{"formula": "ordered Sc0.5In0.5N", "sg": "R-3m", "case": "uniaxial [0001] strain of -0.75%", "xc": "GW (G0W0 from PBE)", "theoretical minimum direct energy gap [eV]": 3.039}
{"formula": "V3AlC2", "sg": "P63/mmc", "xc": "PET-OMat-S (machine-learned potential)", "average volume per atom [Å3/atom]": 11.1}
{"formula": "La2Sn2O7", "sg": "Fd-3m", "xc": "PBEsol", "electron band mass [m_0]": 0.35}
{"formula": "alpha-quartz GeO2", "sg": "P3221", "xc": "PBE", "remark": "doubtful", "total energy with respect to the Pbcn structure [meV atom⁻¹]": -39.35}
{"formula": "ordered Co2Si0.75Ge0.25", "sg": "Pm", "case": "ferromagnetic order", "xc": "LDA", "total magnetic moment per atom [μ_B/atom]": 0.17}
{"formula": "ordered MoS0.5Se1.5", "sg": "P-3m1", "xc": "PBE+D3(BJ)", "electron band mass [m_0]": 0.59}
{"formula": "cubic Laves phase GdRh2", "lab value": "net moment = 2.33 μB/atom (roughly, by magnetic measurements)", "xc": "r2SCAN", "total magnetic moment per atom [μ_B/atom]": 2.35}
{"formula": "CaF2", "sg": "Pmc21", "xc": "r2SCAN", "remark": "doubtful: it includes the strain energy of another functional's geometry", "energy relative to the fluorite phase [meV atom⁻¹]": 202.2}